DFT results

Calculations on YbFe₂Ge₂ (I4/mmm, No. 139) with HISS (remark: doubtful: the result may owe much to the strain of another method's geometry) yield a largest single-site spin moment (m_max) of 2.840 μB. Calculations on wurtzite-stannite Cu₂MnGeSe₄ with r²SCAN yield a largest single-site spin moment (m_max) of 4.395 μB. With r²SCAN, we obtain for the (100) surface of β-RbCrCl₃ (12.0 Å thick) (remark: not the ground state) a largest single-site spin moment (m_max) of 3.594 μB. When Ca3Co2O6 (R-3c) is measured, the ordered moment is 5.25 μB (trigonal, single crystal, for Co, magnetometry). With BLYP, we obtain for Ca₃Co₂O₆ (R3̄c, No. 167) a largest single-site spin moment (m_max) of 2.706 μB.